With LDA, we obtain for TaCoSi in P4/nmm (remark: doubtful: it includes the strain energy of another functional's geometry) an energy relative to the F-43m order of 566.0 meV/atom.

Calculations on Mg2 N3 P1 in No. 36 (+2.4% strain along the [010] axis, no transverse cell relaxation) with HSE06 yield a computed band gap of 4.87 eV. In experiments on unstrained Mg2 N3 P1 (Cmc21), the band gap is 5.0 eV (powder, diffuse reflectance).

Calculations on Sr3RuFe2O9 in P-3m1 with r2SCAN yield a volume of 11.8 Å³ per atom.

With PET-MAD-S 1.6 (machine-learned potential), we obtain for As1 In6 P4 Sb1 in No. 156 a lowest optical phonon at the zone centre (negative if imaginary) of 28.11 cm⁻¹.

Calculations on Na2AlBO4 in I-4 with LDA yield a volume of 10.0 Å³ per atom.

With LDA, we obtain for gray As in No. 166 (+2% [1-100] uniaxial strain) (remark: without LO-TO splitting) a top optical phonon of 234 cm⁻¹. Measurements on As (R-3m) find a highest zone-centre phonon of 256 cm⁻¹ (at room temperature, by Raman spectroscopy, on a single crystal).

With TASK, we obtain for C2H6N10O2 in No. 2 (-2% (001) biaxial strain) (remark: doubtful) a hole mass (harmonic mean over directions) of 4.748 m_e.

Calculations on S2 Se2 W1 Zr1 in No. 156 with r²SCAN+rVV10 yield an energy of formation of -1.04 eV per atom.